compound & space group & case & experimental value & functional & remark & result \\
\hline
tetragonal Cd1 Mn1 S2 & P-4m2, #115 & - & Mn0.5Cd0.5S (alloy): optical gap 2.24 eV (powder, direct-gap plot, (αhν)^2, diffuse reflectance Tauc plot) & rMGGAC & not the ground state & computed bandgap 1.94 eV \\
bct Sn & I4/mmm & - & Sn (I41/amd): Poisson's ratio 0.34 (298 K), longitudinal speed of sound 3.32 km/s (polycrystal, 295 K), transverse speed of sound 1594 m/s (293 K) & DFT (r2SCAN) & - & elastic stiffness coefficient c13 48.79 GPa; elastic stiffness coefficient c33 81.24 GPa; elastic stiffness coefficient c44 6.94 GPa; ν (Hill average) 0.398; longitudinal sound speed in the polycrystalline material 3.023 km/s; transverse elastic wave velocity in the polycrystal 1.246 km/s \\
monoclinic In4 S4 Si1 & Cc, #9 & - & - & DFT (PBEsol) & - & volume per atom 24.4 Å3/atom \\
rhombohedral Cd1 Pb1 S1 Se1 & R3m, #160 & - & - & hybrid DFT (HSE06) & - & computed minimum vertical band gap 2.013 eV \\
C14H12F12I2N2 & P-1 & at 4 GPa & - & HSE06+D3(BJ) & - & computed minimum vertical band gap 5.123 eV \\
Cs2SnBrCl3I2 & Amm2 & - & - & DFT (r2SCAN) & - & formation enthalpy -1.54 eV atom⁻¹ \\
hexagonal Cd1 Sb1 Ti4 & P-6m2, #187 & - & - & MS2 & - & DOS within ~0.2 eV of EF 1.015 states/eV per atom \\
hexagonal niobium(II) sulfide & P-6m2, #187 & (10-10)-plane biaxial strain: -1% & - & PET-MAD-S 1.6 (machine-learned potential) & - & elastic strain energy 2.992 meV atom⁻¹; average in-plane stress (σxx + σyy)/2 (tensile > 0) -3.073 GPa \\
Ti8V & I4/mmm & - & - & DFT (PBEsol) & - & density ρ 4.965 g/cm3; average nearest-neighbor distance ⟨dNN⟩ 2.700 angstrom; lattice parameter along the a axis 9.552 angstrom; unit cell dimension c 3.181 angstrom; average Ti-site bond length (first coordination sphere) 2.875 angstrom \\
rhombohedral I3 In1 K1 & R3, #146 & - & - & r2SCAN+D3(BJ) & - & hole effective mass (harmonic mean over directions) 0.887 m₀ \\
AuBe5-type UNi5 & - & (001)-plane biaxial strain: +2% & - & DFT (r2SCAN) & - & elastic strain energy 8.151 meV atom⁻¹; average in-plane stress (σxx + σyy)/2 (tensile > 0) 5.113 GPa \\
tetragonal Ag2 Pd5 Te1 & I4mm, #107 & - & - & DFT (PBEsol) & doubtful & unit cell dimension c 5.784 angstrom; average nearest-neighbor distance ⟨dNN⟩ 2.644 angstrom \\
rhombohedral thallium antimony ditelluride & R3m, #160 & - & TlSbTe2 (R-3m): volume 32.93 Å³/atom (diffraction) & PET-OMat-S (machine-learned potential) & - & volume per atom 35.3 Å3/atom \\
triclinic C7H7ClO4 & P-1, #2 & - & - & HSE06+D3(BJ) & - & computed minimum vertical band gap 3.940 eV \\
tetragonal Fe3 Ni4 W1 & I4/mmm, #139 & - & - & DFT (PBEsol) & - & density ρ 10.93 g/cm3; average nearest-neighbor distance ⟨dNN⟩ 2.471 angstrom; lattice parameter along the a axis 3.494 angstrom; unit cell dimension c 14.58 angstrom; average distance from the Fe site to its 12 nearest neighbors 2.502 angstrom \\
monoclinic Ag1 Bi2 F1 S3 & P2_1/m, #11 & - & - & DFT (PBEsol) & - & electron effective mass m* 0.41 m₀ \\
orthorhombic plumbous oxide & - & under 1 GPa pressure & - & HSE06+D3 & - & electron effective mass m* 0.33 m₀ \\
hcp elemental tantalum & - & - & - & DFT (PBEsol) & - & DOS within ~0.2 eV of EF 1.244 states/eV per atom; ⟨vF⟩ 5.010 10⁵ m/s; energy relative to the Pm-3n phase 251.3 meV atom⁻¹ \\
MgScAlTe4 & I-4 & +1% uniaxial strain along [110] & - & r2SCANh & - & computed minimum vertical band gap 2.580 eV \\
rhombohedral As1 In7 P2 Sb4 & R3m, #160 & - & - & PET-OMAD-S (machine-learned potential) & without LO-TO splitting & highest-frequency Γ mode without LO–TO splitting 297 cm^-1 \\
monoclinic K1 O8 Se2 V1 & C2/m, #12 & - & - & DFT (PBEsol) & - & volume per atom 15.0 Å3/atom \\
hexagonal Ca1 Ge1 Hg1 & P6_3/mmc, #194 & - & - & r2SCAN+D3(BJ) & doubtful: it includes the strain energy of another functional's geometry & formation enthalpy -0.53 eV atom⁻¹ \\
Au8InSn2 & C2/m & - & - & hybrid DFT (HSE06) & - & DOS within ~0.4 eV of EF 0.275 states/eV per atom \\
orthorhombic Br3 Cl1 Ge1 Rb2 & Immm, #71 & keeping the Cs2GeClBr3 lattice & - & hybrid DFT (HSE06) & - & computed bandgap 1.92 eV \\